Calculated properties

D022 VPt3 (I4/mmm)
functional: r²SCAN
maximum magnetic moment on an individual atom: 1.38 μ_B
μ_0M_s: 0.00 T
Fermi-level spin polarization magnitude: 0.00 %
E(lowest non-FM order) − E(FM): -23 meV per magnetic atom
measured: saturation moment per atom = 0.025 μB (4.2 K, high-field magnetization to 150 kOe); VPt3 (phase not stated): ordered moment = 1 μB (for V, 1.7 K, atomically ordered)

PbFe2(AsO4)2(OH)2 (C2/m)
functional: r2SCAN+U
maximum magnetic moment on an individual atom: 3.99 μ_B
μ_0M_s: 0.00 T
E(lowest non-FM order) − E(FM): -30 meV per magnetic atom

KOs2O6 (P-1)
functional: r2SCAN+rVV10
maximum magnetic moment on an individual atom: 0.41 μ_B
μ_0M_s: 0.00 T
Fermi-level spin polarization magnitude: 0.00 %
E(lowest non-FM order) − E(FM): -7 meV per magnetic atom

LuWO₄ (P2/c, No. 13)
functional: r2SCAN+rVV10
maximum magnetic moment on an individual atom: 0.35 μ_B
μ_0M_s: 0.00 T
E(lowest non-FM order) − E(FM): -9 meV per magnetic atom

Hf14ZrMoO32 (P1)
functional: r²SCAN
remark: the magnetic order is undecided
maximum magnetic moment on an individual atom: 1.08 μ_B
μ_0M_s: 0.04 T
E(lowest non-FM order) − E(FM): 0.0 meV per magnetic atom

Li24CoNb7O32 (Cm)
functional: r²SCAN
maximum magnetic moment on an individual atom: 2.38 μ_B
μ_0M_s: 0.00 T
E(lowest non-FM order) − E(FM): -1 meV per magnetic atom

V₃GeC₂ (P6₃/mmc, No. 194)
functional: r²SCAN
maximum magnetic moment on an individual atom: 0.40 μ_B
μ_0M_s: 0.00 T
Fermi-level spin polarization magnitude: 0.00 %
E(lowest non-FM order) − E(FM): -5 meV per magnetic atom

Bi2CoO3(SO4) (Pbcm)
functional: r2SCAN+U+rVV10
maximum magnetic moment on an individual atom: 2.57 μ_B
μ_0M_s: 0.00 T
E(lowest non-FM order) − E(FM): -21 meV per magnetic atom

Ag7Mg(P2O7)4 (C2)
functional: r²SCAN
remark: the magnetic order is undecided
maximum magnetic moment on an individual atom: 0.46 μ_B
μ_0M_s: 0.02 T

MAX-phase V₂GaN
functional: r²SCAN
maximum magnetic moment on an individual atom: 0.82 μ_B
μ_0M_s: 0.00 T
Fermi-level spin polarization magnitude: 0.00 %
E(lowest non-FM order) − E(FM): -12 meV per magnetic atom

ZnMn₂F₆ (P4₂/mnm, No. 136)
functional: r2SCAN+U
maximum magnetic moment on an individual atom: 4.26 μ_B
μ_0M_s: 0.00 T
E(lowest non-FM order) − E(FM): -8 meV per magnetic atom

Co₂₀Al₃B₆ (Fm3̄m, No. 225)
functional: PBEsol
maximum magnetic moment on an individual atom: 1.12 μ_B
μ_0M_s: 0.73 T
Fermi-level spin polarization magnitude: 55 %
E(lowest non-FM order) − E(FM): 33 meV per magnetic atom
measured: ordered moment = 0.6 μB (for Co, thermomagnetic measurement), saturation moment per atom = 0.462 μB (tau (Cr23C6 type), per Co atom, extrapolated to 0 K and infinite field)